{"compound": "B2 ruthenium aluminide", "method": "DFT (PBEsol)", "volume [Å³ per atom]": 13.2, "expt.": "volume 13.39 Å³/atom (diffraction)"}
{"compound": "VTiO4", "space_group": "P2_1/c", "method": "revPBE", "net moment [μB per atom]": 0.17}
{"compound": "Ge2Y2Te5", "space_group": "P-3m1", "system": "+3% biaxial strain in the (0001) plane, other dimensions held", "method": "DFT-LDA", "calculated band gap [eV]": 0.71}
{"compound": "Nb2LaInO7", "space_group": "I-4m2", "method": "SevenNet-l3i5 (machine-learned potential)", "lowest optical phonon at the zone centre (negative if imaginary) [cm⁻¹]": -52.20}
{"compound": "lithium indium oxide (LiInO2)", "space_group": "P4_12_12", "method": "DFT (PBEsol)", "lowest optical phonon at the zone centre (negative if imaginary) [cm⁻¹]": 44.75, "mean electronic relative permittivity": 3.901, "long-wavelength refractive index (mean over directions)": 1.975}
{"compound": "ordered Na0.5Li0.5Se", "space_group": "P3m1", "method": "DFT-LDA", "energy of formation [eV per atom]": -0.84}
{"compound": "Al4As3PO16", "space_group": "I-4", "system": "+3% uniaxial strain along [001]", "method": "HSE06@PBE", "calculated smallest direct gap [eV]": 6.243}
{"compound": "In2GaAlP4", "space_group": "P3m1", "method": "DFT-LDA", "remark": "doubtful: it includes the strain energy of another functional's geometry", "energy of formation [eV per atom]": -0.31}